GGA-PBE gives NaLiNb2O6 (space group R3, #146) (biaxial ε_∥ = +1%, (0001) plane) a total energy per atom referenced to zero strain of 1.086 meV atom⁻¹ and a direction-averaged in-plane stress σ_ip (positive for tension) of 1.779 GPa.
optB88-vdW predicts that Pb2TeS (space group Ima2, #46) (fixed Hg2TeS cell) has a density of states within about 0.2 eV of the Fermi energy of 0.268 states/eV per atom.
r²SCAN predicts that KSrZrNbO6 (space group P4/nmm) (+0.75% biaxial strain in the (001) plane) (remark: doubtful) has an electron band mass of 0.47 m_0.
GGA-PBEsol predicts that orthorhombic cesium lead bromide (space group Pnma, #62) has an average volume per atom of 36.6 Å3/atom. In experiments on it, the volume is 39.66 Å³/atom (293 K, diffraction).